Calculated properties

1. SnSi3 (Fmm2): DFT-PBEsol theoretical E_g 0.00 eV
2. B1 lead selenide: DFT-PBEsol average volume per atom 28.4 Å³/atom; vs observed: volume 28.67 Å³/atom (298 K, diffraction)